According to DFT-r2SCAN, double perovskite La2MgO6Ti has a lattice constant a of 5.569 Å, a lattice constant b of 5.599 Å, a lattice constant c of 9.642 Å and a cell angle β of 125.20 degrees. In experiments on it, a = 5.564 Å (powder XRD, on the paper's own axes).

According to optB86b-vdW, BaLa2In2S7 (space group Pbam) has a lattice constant a of 11.575 Å, a lattice constant b of 12.372 Å and a lattice constant c of 4.068 Å.